At the DFT (PBEsol) level, the (1 1 0) facet of L10 CoPt (P4/mmm) (7.5-Å-thick slab) shows an E$_{vac}$ − E$_{F}$ of 5.22 eV.

At the DFT (PBE) level, the (1 0 0) facet of MnP-type NiSi (15.3-Å-thick slab) shows an E$_{vac}$ − E$_{F}$ of 4.75 eV. When NiSi (Pnma) is measured, the work function is 4.84 eV.

According to DFT (PBEsol), the (1 1 0) facet of rock salt LuS (7.5-Å-thick slab) has an E$_{vac}$ − E$_{F}$ of 3.18 eV.

At the DFT-LDA level, the (1 1 0) facet of Nb$_{2}$RuPt (P4/mmm) (6.0-Å-thick slab) shows an E$_{vac}$ − E$_{F}$ of 4.49 eV.

At the r2SCAN meta-GGA level, the (10$\bar{1}$0) facet of ZrV$_{2}$N$_{3}$ (P$\bar{3}$m1) (7.8-Å-thick slab) shows an E$_{vac}$ − E$_{F}$ of 4.39 eV.

At the DFT (PBE) level, the (0 1 0) facet of PdSe$_{2}$ (Pa$\bar{3}$) (9.4-Å-thick slab) shows an E$_{vac}$ − E$_{F}$ of 4.85 eV. When PdSe2 (puckered pentagonal layered, Pbca) is measured, the work function is 4.88 eV (film, 20 layers, Kelvin probe force microscopy).

According to r2SCAN meta-GGA, the (110) surface of Mo5As4 (I4/m) (6.8 Å film) has an E$_{vac}$ − E$_{F}$ of 4.22 eV.

At the DFT (PBEsol) level, the (0 0 1) facet of MoFe$_{2}$B$_{4}$ (Immm) (12.5-Å-thick slab) shows an E$_{vac}$ − E$_{F}$ of 4.70 eV.

At the DFT (PBEsol) level, the (0 0 1) facet of Co$_{2}$Cu$_{3}$ (Immm) (18.9-Å-thick slab) shows an E$_{vac}$ − E$_{F}$ of 4.46 eV.

At the DFT (PBE) level, a (010)-oriented slab of ordered Ba$_{0.5}$Sr$_{0.5}$ (around 13 Å thick, {110} surface in the parent cubic setting, substitutional La on the outermost Ba sites) shows an E$_{vac}$ − E$_{F}$ of 2.69 eV.

According to DFT (PBEsol), As substituting for S (4-fold site) in a sheet of SrBiS2F (25% As) (remark: doubtful) has an E$_{vac}$ − E$_{F}$ of 5.29 eV.

At the DFT (PBE) level, the (11-20) surface of NiFe (P-6m2) (4.9 Å film) shows an E$_{vac}$ − E$_{F}$ of 3.75 eV.

At the DFT-LDA level, a (110) film of LaAu (about 10 Å thick, with Y for the outermost La) shows an E$_{vac}$ − E$_{F}$ of 3.53 eV.

According to DFT (PBE), the (1 1 0) facet of Fe$_{5}$PtNi$_{4}$ (Pmmm) (8.4-Å-thick slab) has an E$_{vac}$ − E$_{F}$ of 4.91 eV.

According to DFT (PBE), the (0 1 0) facet of Te$_{2}$As$_{2}$S (C2/m) (5.8-Å-thick slab) has an E$_{vac}$ − E$_{F}$ of 4.64 eV.

At the DFT (PBE) level, the (11$\bar{2}$0) facet of VNbC$_{2}$ (P$\bar{6}$m2) (8.8-Å-thick slab) shows an E$_{vac}$ − E$_{F}$ of 3.62 eV.